Computed values

| Compound | Space group | System | lab value | Theory | Remark | Largest spin moment on one atom [μB] |
|---|---|---|---|---|---|---|
| GaAl4P5 | Cm | neutral P vacancy (site 2 of 5), 30-atom cell | - | r²SCAN+D3(BJ) | - | 0.103 |
| AgCrSe2 | R3m, no. 160 | (11-20) surface plane, slab thickness = 3.8 Å | - | DFT (PBE) | - | 2.840 |
| Rh2CoNiTi2Al2 | Cmmm, no. 65 | - | - | DFT (LDA) | doubtful | 0.001 |
| K2ReI4Cl2 | I4/mmm, no. 139 | - | - | AM05 | - | 2.315 |
| α-MgSO4 | - | neutral Mg on the S site, 36-atom simulation cell | - | DFT (PBEsol) | doubtful: two programs disagree under PBEsol | 0.821 |
| alpha-MoCl3 | - | 2D form, 2L | - | rev-vdW-DF2 | - | 0.796 |
| TiVO4 | Pmn21, no. 31 | - | - | hybrid DFT (HSE06) | - | 0.817 |
| Ni2Ga2S4Br3Cl | - | 2D form | - | hybrid DFT (HSE06) | doubtful: a missing or small moment may come from starting with too little spin, or none | 0.000 |
| NiP2SnSe6 | C2, no. 5 | 2D form, 2L | - | HSE03 | - | 1.455 |
| orthorhombic YTiO3 | - | - | ordered moment = 0.753 μB (for Ti, 2 K, neutron powder diffraction) | r²SCAN+rVV10 | - | 0.661 |
| EuPd2Si2 | I4/mmm, no. 139 | - | - | DFT (PBE) | - | 6.578 |
| GeSi5N8 | Pm | neutral Si vacancy (site 2 of 5), 28-atom cell | - | DFT (r2SCAN) | - | 0.743 |
| ordered ZnS0.5Se0.5 | P-4m2, no. 115 | neutral Zn on the S site, 32-atom simulation cell | - | DFT (PBEsol) | - | 0.252 |
| Sr2MnO4 | I4/mmm | - | ordered moment = 2.42 μB (K2NiF4 type, for Mn, along c, neutron diffraction) | DFT (PBEsol) | - | 2.254 |
| tausonite (SrTiO3) | - | neutral vacant Ti site, 35-atom simulation cell | - | AM05 | - | 0.335 |
| CoCl2 | C2/m, no. 12 | - | CoCl2 (rhombohedral, R-3m): ordered moment = 3.1 μB (for Co, neutron diffraction) | DFT (PBE) | - | 2.447 |